Calculated properties

CsTlIn2O4 in I-4 / HSE06 / theoretical energy band gap 3.5 eV
La₂ScAlO₆ in P2₁/c, #14 / r2SCAN / theoretical energy band gap 4.8 eV
delafossite LaCuO₂ / DD-r²SCANH with spin-orbit coupling / theoretical energy band gap 4.5 eV
SrHgO₂ in R3̄m, #166 / an optimally tuned hybrid with spin-orbit coupling / theoretical energy band gap 4.8 eV
LiAlC in F4̄3m, #216 / TASK / theoretical energy band gap 1.5 eV
K₄Zn₇Sn₆Sb₁₀ in P4̄, #81 / HSE06 / theoretical energy band gap 0.3 eV
NaBaBi in P6̄2m, #189 / HSE06 / theoretical energy band gap 0.9 eV
AcP in Fm-3m / r2SCAN / theoretical energy band gap 0.4 eV
witherite (barium carbonate) / HSE06 / theoretical energy band gap 6.3 eV
SrLa4Ti4O15 in P-3c1 / r2SCAN / theoretical energy band gap 3.2 eV [measured: band gap 3.82 eV (powder, diffuse reflectance onset)]
CaZr2Ge2O6(BO3)2 in R-3 / HSE06 / theoretical energy band gap 6.2 eV
chalcopyrite TlAgS₂ / r²SCANh / theoretical energy band gap 0.4 eV [measured: TlAgS2 (phase not stated): band gap 1.1 eV]
Cs₂HfWB₂O₉ in Pna2₁, #33 / HSE06 / theoretical energy band gap 5.7 eV
AgCdZnAlTe4 in I-4 / an optimally tuned hybrid with spin-orbit coupling / theoretical energy band gap 2.1 eV
AlBO₃ (aluminum orthoborate) in C2/c, #15 / HSE06 / theoretical energy band gap 8.6 eV
CsReO₄ (cesium perrhenate) in P2₁/c, #14 / PBE0 / theoretical energy band gap 7.1 eV